Calculated properties

According to DFT (LDA), hexagonal MoRu$_{3}$ (#194) has an electronic DOS in a window of about ±0.2 eV centered on the Fermi energy of 0.924 states/eV per atom.
According to MACE-MPA-0 (machine-learned potential), tetragonal EuGaRh (#129) has a Hill-averaged shear modulus G$_{H}$ of 26.76 GPa, a modulus of elasticity (Hill average) of 68.47 GPa, an elastic tensor component C$_{11}$ of 101.4 GPa, an elastic tensor component C$_{12}$ of 39.72 GPa, an elastic tensor component C$_{13}$ of 31.40 GPa and an elastic tensor component C$_{33}$ of 68.69 GPa.
According to DFT-HSE06, cubic BaO$_{3}$P (#225) (remark: without LO-TO splitting) has a highest Γ-point phonon frequency of 655 cm⁻¹.
At the r2SCAN+rVV10 level, rhombohedral tin diselenide (SnSe$_{2}$) (#166) shows a unit cell dimension a of 3.824 Å, a unit-cell edge length c of 19.02 Å, a crystallographic density D$_{x}$ of 5.720 g/cm^3, an average distance from each atom to its closest neighbor of 2.711 Å, a shortest center-to-vertex distance in the Se coordination polyhedron of 2.711 Å and a largest Se–ligand distance in the first coordination shell of 2.711 Å. Experiment gives SnSe2 (trigonal, P-3m1) a density of 6.01 g/cm³.
At the DFT-r2SCAN level, tetragonal I$_{5}$Rb$_{2}$STa (#107) (remark: doubtful) shows a direction-averaged hole mass m$_{h}$ (harmonic mean) of 0.849 m0.
According to DFT-r2SCAN, rhombohedral alumina (Al$_{2}$O$_{3}$) (#160) (remark: without LO-TO splitting) has a highest Γ-point phonon frequency of 864 cm⁻¹. As measured, Al2O3 (corundum, R-3c) has a highest zone-centre phonon of 751 cm⁻¹ (ceramic, Raman backscattering).
According to BEEF-vdW, orthorhombic Hf$_{2}$O$_{8}$PbSi (#35) has a lowest optical phonon frequency at Γ (imaginary shown as negative) of 72.62 cm⁻¹.
According to DFT-HSE06, wolframite-type MgWO4 (P2/c) (-1% biaxial strain in the (001) plane) has a calculated E$_{gap}$ of 5.0 eV. As measured, unstrained MgWO4 (wolframite, P2/c) has a band gap of 4.06 eV (direct, optical absorption).
At the DFT-HSE06 level, cubic FRb$_{3}$Te (#221) shows a unit cell dimension a of 5.553 Å, a crystallographic density D$_{x}$ of 3.907 g/cm^3, an average distance from each atom to its closest neighbor of 3.007 Å, a shortest center-to-vertex distance in the Te coordination polyhedron of 3.927 Å and a largest Te–ligand distance in the first coordination shell of 3.927 Å.
At the DFT (LDA) level, half-Heusler GeIrNb shows a formation energy from the elements of -0.6 eV per atom.
At the DFT-HSE06 level, tetragonal AgGa$_{2}$LiTe$_{4}$ (#82) shows a unit cell dimension a of 6.366 Å, a unit-cell edge length c of 12.00 Å, a crystallographic density D$_{x}$ of 5.224 g/cm^3, an average distance from each atom to its closest neighbor of 2.671 Å, a shortest center-to-vertex distance in the Li coordination polyhedron of 2.750 Å and a largest Li–ligand distance in the first coordination shell of 2.750 Å.
According to CHGNet 0.3.0 (machine-learned potential), tetragonal niobium arsenide (NbAs) (#109) (+1% biaxial strain in the (110) plane) has a lowest optical phonon frequency at Γ (imaginary shown as negative) of 74.85 cm⁻¹.